Hg3AsS4Cl in No. 186, Br(Cl), 1 in 4 | rSCAN | calculated maximum gap around the Fermi energy: 1.920 eV | calculated highest occupied to lowest unoccupied eigenvalue gap: 1.920 eV [experimental value: Hg3AsS4Cl (P63mc): optical gap 2.41 eV (taken as an indirect gap, at room temperature, from a Tauc plot of absorption, on a single crystal)]
LaNi2Al5 in Immm, (010) surface, 10.5 Å film | hybrid DFT (HSE06) | calculated E_gap: 0.0 eV
CuGeO3, Vac(Ge)⁰ in a sheet, 30-atom cell, from the pure elements | DFT (PBEsol) (remark: not the ground state; doubtful) | energy of formation: 7.0 eV
Mg3SrBa2O6 in No. 5 | DFT (PBEsol) | mean atomic volume: 16 A^3/atom
RhBO3 in No. 167, Pb(Rh), 1 in 8 | DFT (r2SCAN) | lattice parameter a: 4.707 Å | c lattice constant: 14.78 Å | ⟨dNN⟩ (dopant site, 6-fold coordination): 2.280 Å | volume change per atom: 4.635 %
Ga2ZnSe4 in No. 111, Cd(Zn), 16.7% Cd | hybrid DFT (HSE06) | lattice parameter a: 5.482 Å | c lattice constant: 5.721 Å | ⟨dNN⟩ (dopant site, 4-fold coordination): 2.625 Å | volume change per atom: 1.252 %
Sc6FeCoAg4 in Amm2 | hybrid DFT (HSE06) | density of states within about 0.4 eV of the Fermi energy: 0.541 states/eV per atom | energy of mixing ΔE_mix (reference states: Sc3CoAg2 and Sc3FeAg2, both in space group Cmmm): -0.016 meV/atom
CrPd14Ga in P4/mmm, neutral B interstitial, 32-atom cell, from the pure elements | PET-OMat-S (machine-learned potential) | energy of formation: -1.1 eV
orthorhombic TiBaO3, Cs(Ba), 1 in 8 | hybrid DFT (HSE06) | calculated highest occupied to lowest unoccupied eigenvalue gap: 0.000 eV
GaAl2As3 in Pmn21 | DFT (LDA) | directionally averaged hole effective mass (harmonic mean): 0.193 m0
TiZr3Te8 in No. 166, sheet, 1 layer | rVV10 | work function: 5.0 eV
FeThH6 in No. 166, O(i)⁰, 32-atom cell | hybrid DFT (HSE06) | maximum host-atom displacement: 1.038 Å
Sn2Sc6N in No. 225 | BEEF-vdW | E_form: -0.8 eV/atom
Pd2Co(100) in No. 12, 4.8 Å film | DFT (PBEsol) | net magnetization: 0.9 Bohr magnetons per atom
CdK2GeO4(100) in No. 82, 14.7 Å film | HISS | calculated direct band gap: 4.502 eV
SnAl3V12 in No. 47, Va(V)⁰ (site 1 of 5), 32-atom cell, from the pure elements | DFT (PBEsol) | energy of formation: 2.5 eV